According to PBEsol, ordered Ta0.5Nb0.5Te0.5Se3.5 [P1] has a density of 6.939 g/cm³, an average nearest-neighbor distance of 2.608 Å, a lattice parameter a of 5.896 Å, a b-axis lattice constant of 6.046 Å, a c-axis length of 6.408 Å and a mean Te–neighbor distance (5 nearest neighbors) of 2.919 Å.
At the PW91 level, the (100) surface of FeB-type TiSi [Pnma] (9.8 Å film) (remark: doubtful: it includes the strain energy of another functional's geometry) shows a surface energy σ of 2.39 J m-2.
According to r2SCAN+D3(BJ), MoReS4 [C2/m] has a mean atomic volume of 17.7 Å^3/atom.
According to r2SCAN+rVV10, a bromine substitutional on sulfur (site 1 of 2) in ordered HgS0.5Se0.5 [P3m1] (1-in-8 replacement) (remark: doubtful: it includes the strain energy of another functional's geometry) has a substitutional energy of -0.20 eV.
At the PBEsol level, a silicon substitutional on arsenic (site 1 of 2) in ordered GaP0.5As0.5 [R3m] (1-in-8 replacement) shows a lattice parameter a of 3.912 Å, a c-axis length of 38.58 Å, an average distance from the dopant site to its 4 nearest neighbors of 2.372 Å and a volume change per atom of -0.261 %.
According to PBEsol, the (10-10) surface of Pb5Sb [R32] (6.9 Å film) has a surface energy σ of 0.33 J m-2.
According to PBE, HfTa2C3 [P-3m1] has an electronic DOS in a window of about ±0.4 eV centered on the Fermi energy of 0.287 states/eV per atom.
At the PBE0@PBE level, the (11-20) surface of LiGaS2 [P3m1] (3.8 Å film) shows a computed minimum direct band gap of 5.074 eV. Experiment gives bulk LiGaS2 (orthorhombic Pna21) a band gap of 4.15 eV (single crystal, optical absorption).